Experiment gives unstrained AgAlS2 (P3m1) a volume of 18.14 Å³/atom (diffraction). At the PET-OMAD-S (machine-learned potential) level, AgAlS2 (P3m1) (-0.75% biaxial strain in the (11-20) plane) shows an atomic volume of 18 Å3/atom.

At the rigid-ion Morse (force field) level, tetragonal ZnMg2O3 (P4/nmm, tetragonal) (+3% uniaxial strain along [100]) shows an atomic volume of 10 Å3/atom.

According to r2SCAN+D3(BJ), ZrTiSe2S2 (P2/m) has an atomic volume of 22 Å3/atom.

According to MS-B86bl, La2PtNiN (P4/mmm) has an atomic volume of 20 Å3/atom.

At the MS0 level, IrPdAl4 (C2/m) shows an atomic volume of 14 Å3/atom.

At the DFT-PBEsol level, orthorhombic Sn3S2Se (Immm, orthorhombic) shows an atomic volume of 25 Å3/atom.

At the N12 level, tetragonal CdZnZrY (I4/mmm, tetragonal) shows an atomic volume of 22 Å3/atom.

According to TPSS, epsilon-FeSi has an atomic volume of 11 Å3/atom.

According to DFT (LDA), tetragonal Si3Ge2Sn (I-4m2, tetragonal) (-2.4% uniaxial strain along [001]) has an atomic volume of 23 Å3/atom.

As measured, AlSb (F-43m) has a volume of 28.86 Å³/atom (diffraction). At the PET-MAD-S 1.6+D3(BJ) (machine-learned potential) level, AlSb shows an atomic volume of 29 Å3/atom.

According to hybrid DFT (HSE06), orthorhombic Ni5Nb (Cmmm, orthorhombic) has an atomic volume of 11 Å3/atom.

In experiments on PtGe2 (Pnnm), the volume is 17.39 Å³/atom (diffraction). According to PET-OMAD-S (machine-learned potential), orthorhombic PtGe2 (Pnnm, orthorhombic) has an atomic volume of 17 Å3/atom.

In experiments on TaSe2 (P63/mmc), the volume is 21.67 Å³/atom (diffraction). According to optPBE-vdW, rhombohedral TaSe2 (R-3m, rhombohedral) has an atomic volume of 24 Å3/atom.

At the vdW-DF3-opt1 level, Cd3Mg2SSe4 (R3m) shows an atomic volume of 27 Å3/atom.

At the DFT-PBEsol level, orthorhombic BiGaO4 (Cmmm, orthorhombic) shows an atomic volume of 12 Å3/atom.

At the PET-MAD-S 1.6 (machine-learned potential) level, monoclinic In3AlP3Sb (Pm, monoclinic) (-2.4% uniaxial strain along [100]) shows an atomic volume of 26 Å3/atom.

According to DFT-PBEsol, cubic ordered Al0.75In0.25Te (Pm-3m, cubic) has an atomic volume of 26 Å3/atom.

According to rVV10, trigonal SnZrHfS6 (P312, trigonal) has an atomic volume of 23 Å3/atom.

As measured, HgSrO2 (P3221) has a volume of 20.14 Å³/atom (diffraction). At the vdW-DF2 level, hexagonal HgSrO2 (P63/mmc, hexagonal) shows an atomic volume of 22 Å3/atom.

Experiment gives unstrained BN (F-43m) a volume of 5.91 Å³/atom (diffraction). At the DFT-PBEsol level, BN (F-43m) (+3.6% uniaxial strain along [111]) shows an atomic volume of 6 Å3/atom.

At the PET-OMat-S (machine-learned potential) level, monoclinic SnPt5 (C2/m, monoclinic) (remark: doubtful: it relaxed to a cell whose proportions differ from the given one's by over 8%) shows an atomic volume of 16 Å3/atom.

According to PET-MAD-S 1.6 (machine-learned potential), RuNbSb half-Heusler has an atomic volume of 19 Å3/atom.

Measurements on SiO2 (Cc) find a volume of 14.65 Å³/atom (diffraction). At the DFT (r2SCAN) level, monoclinic SiO2 (Cc, monoclinic) shows an atomic volume of 15 Å3/atom.

At the hybrid DFT (HSE06) level, SrCoO2 (P3121) shows an atomic volume of 15 Å3/atom.

At the SCAN level, InAlPb2 (P4/mmm) shows an atomic volume of 27 Å3/atom.

At the PET-MAD-S 1.6 (machine-learned potential) level, trigonal LuCuSe2 (P3m1, trigonal) shows an atomic volume of 26 Å3/atom.

At the r2SCAN+rVV10 level, MnSi2 (P6222) shows an atomic volume of 11 Å3/atom.

At the OFR2 level, Mg6GaAl (Amm2) shows an atomic volume of 20 Å3/atom.

According to hybrid DFT (HSE06), hexagonal PtBaP (P-6m2, hexagonal) has an atomic volume of 24 Å3/atom.

At the SCAN level, HfAuZn2 (F-43m) shows an atomic volume of 16 Å3/atom.

According to HSE06+D3(BJ), monoclinic Pt2TaSe4STe (Cm, monoclinic) has an atomic volume of 21 Å3/atom.

At the PET-OMat-S (machine-learned potential) level, rhombohedral ordered Sc0.5Ga0.5N (R3m, rhombohedral) shows an atomic volume of 13 Å3/atom.